Simulation summary

* aqueous oxidation of the Si-H bond of Si(NH2)3-H (a cluster model of hydrogen-rich nitride or polysilazane) by peracetic acid, 3 additional explicit water molecules, 1 M etchant, stepwise oxidation: PBE0-D3(BJ)/SMD//B3LYP-D4 (remark: this method missed its lab check; probably overstates the barrier, as another protonated group would leave first) overall free-energy barrier ΔG‡ (25 °C, largest climb from the reactants or any earlier minimum) 36.6 kJ mol⁻¹, base-10 logarithm of the per-bond Eyring rate in s⁻¹ at 25 °C and an etchant concentration of 1 mol L⁻¹ 6.4
* Si2N2O (Cmc21), substitutional nickel on the silicon site, ground-state configuration in each charge state: r2SCAN (remark: not checked against measurements) ΔV_rel (q = -1, E_F = E_V) 9.5 Å3, relaxation volume in charge state -1 with the Fermi level at the conduction band minimum -1.2 Å3
* InGaZnO4 (P2/m), oxygen self-interstitial, Ga and Zn ordered in rows, charge -1, spin 1/2, about Cs symmetry, nucleus: O with 1 Ga at 1.92 Å, 2 Zn at 1.95 to 1.96 Å and 1 O at 2.08 Å, part of the defect and with the most spin: HSE06 (remark: this charge is never the stable one; the state is in doubt) isotropic hyperfine parameter a for ¹⁷O -61.6 MHz, uniaxial hyperfine constant b of the oxygen-17 nucleus (A∥ = a + 2b) -81.5 MHz, electric quadrupole interaction constant eQV_zz/h of O-17 -6.93 MHz, EFG asymmetry parameter η 0.35, net unpaired spin inside the atomic Voronoi polyhedron 0.500 electrons, s-projected spin magnetization within the atom's PAW sphere 0.011 electrons
* gas-phase dissociation InMe3(NCMe) → InMe2(NCMe) + CH3, NCMe: acetonitrile: ωB97M-V//ωB97X-D3(BJ) (remark: not checked against measurements) BDE at 0 K 2.84 eV
* polar orthorhombic (Pca21) Hf0.5Zr0.5O2 with Ti on 6.25% of the cation sites, (111)-oriented film at +3% biaxial strain, single Hf15Zr15Ti2O64 special quasirandom structure: r2SCAN+rVV10 Q_Bader(Ti), mean 2.36 e, Q_Bader(Hf), mean 2.73 e, Q_Bader(Zr), mean 2.69 e, Q_Bader(O), mean -1.35 e
* Ru(C2H5)Cp(CO) adsorbed on Ru(10-15): rev-vdW-DF2 d(Ru–H) in the adsorbate 1.95 angstrom, d(C–O) in the adsorbate 1.20 angstrom
* the reaction SiF(CH3)3* → Si(CH3)3* + F* on Ir(111): harmonic transition-state theory on rev-vdW-DF2 (remark: this method missed its lab check on barriers) decadic logarithm of the forward rate coefficient in s⁻¹ at 200 °C -0.6, decadic logarithm of the forward rate coefficient in s⁻¹ at 300 °C 1.6, decadic logarithm of the forward rate coefficient in s⁻¹ at 400 °C 3.1, log10 of the backward rate constant in site⁻¹ s⁻¹ at 300 °C and unit coverages 8.6, log10 of the reaction probability per incident gas molecule at 300 °C -10.2
* a free-standing (011) film of 8 cation layers cut from polar orthorhombic (Pca21) ZrO2, polar axis c, with 2 H2O taken up on each face per 38 Å² cell: PBEsol on r2SCAN+rVV10 geometries (remark: the same calculation in r2SCAN+rVV10 missed its lab check; includes the effect of the field from its faces' net charge; it may have no barrier to the lower form; rough, as the bare film leaves this phase; only metastable) adsorption energy per H2O relative to the bare film (negative if favorable) -1.066 eV
* Si(001)-(2×1)-H surface with the in-plane lattice strained +3.0% from its unstrained value, neutral P atom on Si's site, in-plane supercell area 2.51 nm²: r2SCAN+rVV10 (remark: this method missed its lab check) energy of the atom in the outermost layer relative to the ninth layer 0.00 eV, layer-9-to-layer-2 segregation energy, negative values favour segregation -0.10 eV, layer-9-to-layer-3 segregation energy, inter-row position, negative values favour segregation 0.25 eV, segregation energy from the ninth to the third atomic layer (under a dimer row), negative if favourable -0.26 eV, energy of the atom in the fourth layer between the dimer rows relative to the ninth layer 0.13 eV, E_seg, 9th → 4th layer, under a dimer row (negative if favorable) -0.17 eV
* beta-MoB (Cmcm), axis convention c < a < b: RPBE length of lattice vector a 3.172 angstrom, length of lattice vector b 8.560 angstrom, unit cell dimension c 3.102 angstrom; vs experimental value: a = 3.142, b = 8.496, c = 3.072 Å (on the paper's own axes)
* the gas-phase dissociative electron attachment e⁻ + SnH2(PMe3) → SnH(PMe3) + H⁻: B2GP-PLYP-D3(BJ)//ωB97X-D3(BJ) (remark: not checked against measurements) 0 K thermochemical limit for the reaction 2.09 eV
* reaction of H2O with GeH2(OH)(GeH3) in water to give GeH4 and GeH2(OH)2, purely implicit solvation in pure water, undissociated molecules at 1 M: LC-ωPBE-D3(BJ)/SMD//B3LYP-D4 (remark: checked against only a few measurements) G(products) − G(reactants) at 25 °C -16.3 kJ mol⁻¹
* cubic GaP, substitutional oxygen on the phosphorus site, charge +1, atom: Ga with 1 O at 2.02 Å and 3 P at 2.36 to 2.40 Å, 2.0 Å from the defect: r2SCAN ΔSCF (remark: such values missed their lab check, which had only other elements) Ga 2p binding energy shift with respect to the pristine bulk 0.68 eV, initial-state term of ΔE_B(Ga 2p) (defective minus perfect crystal) 0.48 eV, final-state contribution to the Ga 2p core-level shift relative to the perfect crystal 0.20 eV
* dissociation of adsorbed SiHF3 into adsorbed SiF3 and H on the Si/Ti-terminated Ti5Si3(0001) surface: RPBE//rev-vdW-DF2 (remark: the program warned about an electronic state; its magnetic state may differ from rev-vdW-DF2's; the barrier may be too low, as DFT didn't follow the whole path; it probably has a faster way to split) forward activation barrier from the adsorbed reactant 0.29 eV
* gas-phase dissociation Ta(OMe) → Ta + OCH3: r2SCAN-D4//ωB97X-D3(BJ) (remark: not checked against measurements; includes a large, rough spin-orbit shift; an atom's spin-orbit lowering may be too small) BDE at 0 K 4.29 eV
* V_O + N near the interface of a-HfO2 on a-InGa3Zn2O8, a-InGa3Zn2O8 side of interface 1, d = 2.5 Å: r2SCAN (remark: one site in one model; the glass itself may hold the carrier; includes a wider rearrangement of the stack; the same calculation in HSE06 missed its lab check) +1/0 trap level above the valence band edge of amorphous InGa3Zn2O8 1.21 eV, 0/-1 trap level above the valence band edge of amorphous InGa3Zn2O8 1.55 eV